{"compound": "Ca2MgPd3Sb4", "space_group": "P-4m2", "system": "point defect Sb_i⁰, 30-atom cell, from the pure elements", "method": "r²SCAN", "ΔE_f [eV]": 1.81}
{"compound": "Pt2NiCuAl6", "space_group": "P3m1", "method": "HSE03", "mean density of states in a window of roughly ±0.4 eV centred on E_F [states/eV per atom]": 0.180}
{"compound": "Rb3NiO2", "space_group": "P41212", "method": "r²SCAN", "unit cell dimension a [Å]": 6.279, "lattice parameter c [Å]": 14.50, "experiment": "a = 6.264, c = 14.742 Å (303 K, powder X-ray diffraction)"}
{"compound": "barium iron niobate", "space_group": "Fm-3m", "method": "CHGNet 0.3.0 (machine-learned potential)", "remark": "not the ground state", "volume per atom [Å3/atom]": 13.9}